DFT results

TASK predicts that cubic Br6Cs2MnSr (Fm-3m) has a net magnetization of 0.50 μ_B/atom.
M06-2X predicts that Y2ScInN4 (P4/mmm) (-0.5% biaxial strain in the (001) plane) (remark: doubtful) has a calculated minimum direct band gap of 4.220 eV.
PBEsol gives orthorhombic FeNbO4 (Cmmm) (remark: not the ground state) an E_form of -2.04 eV/atom.
r2SCAN predicts that GePb10C (P3m1) has a density ρ of 8.237 g/cc, a mean nearest-neighbour (NN) spacing of 2.787 Å, a cell parameter a of 4.619 Å, a c of 23.53 Å and an average distance from the Pb site to the atoms in its nearest-neighbour shell of 2.909 Å.
r2SCAN predicts that palmierite-type Ba3Nb2O8 (R-3m) (-1% biaxial strain in the (10-10) plane) (remark: doubtful: two programs disagree under PBEsol) has a shortest Ba–neighbor distance in the first coordination shell of 2.545 Å.
r2SCAN+D3(BJ) predicts that orthorhombic As2MgSi (Pna21) has a direction-averaged hole mass m_h (harmonic mean) of 0.345 mₑ.
SCAN gives cubic Co4GaY (F-43m) (ε_[001] = -3%, uniaxial) a DOS within ~0.2 eV of E_F of 0.874 states/eV per atom, a spin polarization around the Fermi energy of -41.52 % and a largest local spin magnetic moment μ_spin of 1.718 μ_B. As measured, unstrained Co4GaY (alloy, P6/mmm) has an ordered moment of 0.7 μB (for Co, 2 K, powder neutron diffraction).
MACE-MPA-0 (machine-learned potential) gives cubic GeNi7 (Fm-3m) an E_form of -0.12 eV/atom.
PET-OMat-S (machine-learned potential) gives TaNiTi2 (P4/mmm) a lowest zone-centre optic mode frequency (negative when imaginary) of 108.3 cm⁻¹.
rVV10 predicts that rhombohedral AsCaClHg (R-3m) has a volume of 25.6 Å^3/atom.
LDA gives hexagonal BCo (P63/mmc) (remark: without LO-TO splitting) a maximum zone-center phonon frequency (no LO-TO splitting) of 797 cm⁻¹.
r2SCAN gives tetragonal ordered Mg0.25Zn0.75Se (P-4m2) (with the lattice vectors of MgZn3S4) a mean nearest-neighbour (NN) spacing of 2.354 Å and an average distance from the Se site to its 4 nearest neighbors of 2.363 Å.
r2SCAN gives rhombohedral AlAs7BiGa7 (R3m) (remark: without LO-TO splitting) a maximum zone-center phonon frequency (no LO-TO splitting) of 373 cm⁻¹.
TPSSh predicts that rhombohedral AgCs3K2Sb2 (R-3m) ((0001) in-plane biaxial strain of -1.5%) has a calculated band gap E_g of 1.66 eV.
LDA predicts that orthorhombic Ag3Au2 (Immm) has a DOS within ~0.2 eV of E_F of 0.250 states/eV per atom.
r2SCAN gives tetragonal InN4Sc2Y (P4mm) ((001) in-plane biaxial strain of +2.25%) a cell parameter a of 3.368 Å, a c of 9.184 Å, a density ρ of 5.573 g/cc, a mean nearest-neighbour (NN) spacing of 2.230 Å, a shortest In–neighbor distance in the first coordination shell of 2.278 Å and a maximum distance from In to its first-shell neighbors of 2.467 Å.
rVV10 predicts that monoclinic O3PtSi (C2/m) (remark: doubtful) has a direction-averaged hole mass m_h (harmonic mean) of 2.911 mₑ.
HSE06 predicts that orthorhombic Al4PtRh3 (Pmmm) (under 3 GPa) has a DOS within ~0.2 eV of E_F of 0.177 states/eV per atom.
r2SCAN predicts that cubic CaCoH6Li (F-43m) ((110) in-plane biaxial strain of +2%) has an energy relative to the unstrained structure of 1.895 meV/atom and a mean in-plane stress (negative in compression) of 1.693 GPa.
PBEsol predicts that rhombohedral Ga2W (R-3m) has an elastic modulus C33 of 196.0 GPa, an elastic modulus C44 of 93.40 GPa, a Poisson's ratio (Voigt–Reuss–Hill average) of 0.359, an aggregate compressional wave velocity V_P of 4.396 km/s, a transverse elastic wave velocity in the polycrystal of 2.063 km/s and a Debye characteristic temperature from elastic data of 272.4 K.
PBEsol predicts that rhombohedral InS2Y (R-3m) has an E_form of -1.43 eV/atom.
r2SCAN gives MnP-type PW a volume of 14.5 Å^3/atom. Experimentally, it has a volume of 14.39 Å³/atom (diffraction).
r2SCAN gives Pt6InGe (I-42m) a volume of 15.8 Å^3/atom.
HSE06 gives rhombohedral ordered Sn0.6Si0.3Ge0.1 (R3m) a volume of 28.9 Å^3/atom.